First-principles data

Q: What does PBE+U give for Cu2InGaO4 in P-3m1, #164 (uniaxially strained by +2.4% along [1-100])?
A: The electron effective mass is 0.41 m_e.

Q: What does PET-MAD-S 1.6 (machine-learned potential) give for TiNbO4 in Cmmm, #65 (uniaxially strained by -1.5% along [100])?
A: The total energy per atom referenced to zero strain is 3.517 meV atom⁻¹ and the uniaxial stress (+ tensile, − compressive) is -6.788 GPa.

Q: What does DFT (PBE) give for B1 scandium mononitride?
A: The density of states within about 0.2 eV of the Fermi energy is 0.020 states/eV per atom, the VRH shear modulus G is 159.0 GPa, the modulus of elasticity (Hill average) is 378.2 GPa, the elastic stiffness c11 is 398.1 GPa, the elastic stiffness c12 is 104.8 GPa and the elastic stiffness c44 is 167.9 GPa.

Task: estimate the DFT (PBE) result for TiTaO4 in I-4m2, #119.
Answer: calculated density 6.370 g/cm^3, avg. NN distance rNN 2.007 Å, a-axis lattice constant 3.928 Å, lattice constant c 9.894 Å and mean bond length between the Ta site and its 6 nearest neighbours 2.004 Å

Q: What does HSE03 give for AgNdO2 in I4_1/amd, #141?
A: The largest atomic spin magnetic moment is 2.900 μ_B.

Q: What does rVV10 give for pyrite-type iridium dioxide?
A: The density of states within about 0.4 eV of the Fermi energy is 0.657 states/eV per atom.

Task: estimate the PW91 result for ordered Sn0.75Ge0.25O2 in Pmm2, #25 (remark: doubtful: it includes the strain energy of another functional's geometry).
Answer: ΔE relative to the Immm configuration 6.528 meV atom⁻¹

Experimentally, unstrained InS (orthorhombic, Pnnm) has a smallest direct gap of 2.58 eV (single crystal, 10 K, optical absorption).
Task: estimate the HSE06@PBE result for indium monosulfide in R3m, #160 (with the lattice vectors of InSe).
Answer: theoretical minimum direct band gap 1.148 eV

Q: What does r2SCAN meta-GGA give for Li2BeCrO4 in C2221?
A: The largest atomic spin magnetic moment is 1.880 μ_B.

In the lab, NbN (Fm-3m) shows a bulk modulus of 319 GPa (on a polycrystal).
Task: estimate the PET-OMAD-S (machine-learned potential) result for niobium mononitride in Fm-3m, #225 (with the lattice vectors of ZrN).
Answer: bulk modulus B 184 GPa

Q: What does DFT (PBE) give for Zr2Al in I4/mcm, #140?
A: The density of states within about 0.2 eV of the Fermi energy is 1.135 states/eV per atom.

Task: estimate the DFT-LDA result for Ca3SeTe2 in P-6m2, #187.
Answer: harmonic mean of the directional hole effective masses 0.428 m_e

Task: estimate the DFT (PBE) result for ordered Ge0.5Si0.5O2 in Cmmm, #65 (+1.5% strain along [100], no Poisson relaxation).
Answer: avg. NN distance rNN 1.835 Å, shortest O–neighbor distance in the first coordination shell 1.807 Å and d_max from O to its first coordination shell 1.959 Å

Q: What does PET-OMAD-S (machine-learned potential) give for Ag3Pt in Pm-3m?
A: The average volume per atom is 16 A^3/atom.

Q: What does MACE-MPA-0 (machine-learned potential) give for a sheet of iron(II) selenide (-1% uniaxial strain along the shortest lattice vector)?
A: The total energy per atom referenced to zero strain is 0.249 meV atom⁻¹ and the uniaxial membrane stress (negative in compression) is -0.238 N/m.

Task: estimate the DFT (PBE) result for a sheet of SnPbSe2 (remark: doubtful).
Answer: ionization potential 4.1 eV

Task: estimate the MACE-MPA-0 (machine-learned potential) result for Li2RhAl in F-43m (+1.2% uniaxial strain along [110]).
Answer: total energy per atom referenced to zero strain 0.689 meV atom⁻¹ and uniaxial stress (+ tensile, − compressive) 1.368 GPa

Q: What does DFT (PBEsol) give for ordered Mg0.75Zn0.25O in Cmmm, #65?
A: The lowest q = 0 optical phonon frequency ν_opt (minus sign if imaginary) is 156.4 cm⁻¹.

Q: What does DFT (PBEsol) give for NiTaO4 in Cmmm, #65 (remark: doubtful: it includes the strain energy of another functional's geometry)?
A: The E_form is -1.9 eV per atom.

As measured, NiTe (P63/mmc) has a formation enthalpy of -38 kJ/mol (298 K).
Task: estimate the DFT (PBEsol) result for NiAs-type nickel(II) telluride in P6_3/mmc, #194 (remark: doubtful).
Answer: E_form -0.2 eV per atom

Q: What does DFT (PBE) give for ordered InAs0.25Sb0.75 in P3m1, #156 (remark: doubtful)?
A: The density of states within about 0.2 eV of the Fermi energy is 0.042 states/eV per atom.

Task: estimate the LAK result for TaV7N8 in Fmm2 (remark: doubtful: it includes the strain energy of another functional's geometry).
Answer: E_form -1.2 eV per atom

Task: estimate the r2SCAN meta-GGA result for HfP2S6 in Fdd2, #43 ((001) biaxial strain, ε∥ = +1%, ε⊥ = 0) (remark: doubtful).
Answer: electron effective mass 1.74 m_e

Q: What does revPBE give for B2 CoAl in Pm-3m?
A: The average volume per atom is 12 A^3/atom.

Q: What does r2SCAN meta-GGA give for CuAuGa2Se4 in I-4, #82?
A: The calculated density is 6.418 g/cm^3, the avg. NN distance rNN is 2.446 Å, the a-axis lattice constant is 5.750 Å, the lattice constant c is 11.21 Å and the mean bond length between the Au site and its 4 nearest neighbours is 2.587 Å.

Task: estimate the DFT (PBEsol) result for a sheet of W2S3Se (remark: doubtful).
Answer: CBM depth below vacuum 3.5 eV

Task: estimate the TPSS result for BaSrMn2O5 in Pmc2_1, #26 (ferromagnetic).
Answer: net magnetization 0.9 Bohr magnetons per atom

Task: estimate the SevenNet-0+D3(BJ) (machine-learned potential) result for Sr2HfSnO6 in P4/mmm.
Answer: E_form -2.9 eV per atom

When RbSnF3 (P21/c) is measured, the volume is 20.64 Å³/atom (296 K, diffraction).
Task: estimate the r2SCAN meta-GGA result for RbSnF3 in Pm-3m, #221.
Answer: average volume per atom 21 A^3/atom

Task: estimate the PET-OMat-S+D3(BJ) (machine-learned potential) result for Ta2Mo2O11 in R-3m (+0.75% uniaxial strain along [11-20]).
Answer: total energy per atom referenced to zero strain 0.326 meV atom⁻¹ and uniaxial stress (+ tensile, − compressive) 0.874 GPa

Task: estimate the DFT (PBEsol) result for Mg2SnGeO6 in R3, #146 (8 GPa).
Answer: ΔV/V0 -4.492 %

Q: What does DFT (PBEsol) give for Fe3Co4Pt in Cmmm, #65 (uniaxially strained by +1.2% along [001])?
A: The theoretical bandgap is 0.0 eV.